DFT results

## Cu2InGaO4 in P-3m1, +1.12% shear strain between [1-100] and [0001]
DFT-HSE06 results
theoretical band gap Eg: 1.9 eV

## trigonal mercury telluride HgTe in P3221, #154
PBE+D4 results
electron effective mass: 0.63 m0
observed: HgTe (zincblende, F-43m): electron mass = 0.03 m_e (300 K, density-of-states)

## cubic platinum germanide Pt3Ge in Fm-3m, #225, under an applied pressure of 15 GPa
DFT (LDA) results
theoretical band gap Eg: 0.0 eV

## MgHfAgTl in F-43m
PET-OMat-S (machine-learned potential) results
polycrystalline longitudinal sound velocity: 3.171 km s⁻¹
speed of sound (shear waves, polycrystal): 1.433 km s⁻¹
θD from elastic constants: 174.5 K

## ordered TiS0.25Se1.75, nanosheet, constrained to the Sn4SSe7 lattice
DFT-PBE results
average nearest-neighbor distance ⟨dNN⟩: 2.497 angstrom
thickness t measured between outermost atomic centres: 2.856 angstrom
average distance from the Ti site to its 6 nearest neighbors: 2.623 angstrom

## orthorhombic La2TiO5, ε_biax = -1% in the (010) plane
DFT-PBEsol results
theoretical minimum vertical band gap: 3.609 eV

## tetragonal SeO2 in P41212, #92
DFT-PBEsol results
V/N: 14 A^3/atom
observed: SeO2 (P42/mbc): volume = 14.75 Å³/atom (286 K, diffraction)

## monoclinic titanium platinum palladium silicide Ti4PtPd3Si8 in Pm, #6, applied [010]–[001] shear of +1.2%
DFT (LDA) results
electronic density of states near the Fermi level (within about 0.4 eV): 0.488 states/eV per atom

## tetragonal ordered GeS0.5Se0.25Te0.25 in I-4m2, #119, under an applied pressure of 4 GPa
DFT-PBE results
lattice constant a: 5.559 angstrom
cell parameter along the c axis: 11.03 angstrom
volumetric mass density: 5.470 g/cm³
average nearest-neighbor distance ⟨dNN⟩: 2.672 angstrom
shortest Se–neighbor distance in the first coordination shell: 2.784 angstrom
distance from selenium to the furthest atom in its first coordination sphere: 2.843 angstrom

## Ti3VB4 in Pm, +1% biaxial strain in the (001) plane
PET-MAD-S 1.6 (machine-learned potential) results
V/N: 10 A^3/atom

## orthorhombic cobalt nickel silicide CoNiSi2 in Pmn21, #31, ε_biax = -1% in the (001) plane
PET-MAD-S 1.6 (machine-learned potential) results
V/N: 12 A^3/atom

## Sr2ZrNbO6 in P4/mmm
LAK results
electronic density of states near the Fermi level (within about 0.2 eV): 0.244 states/eV per atom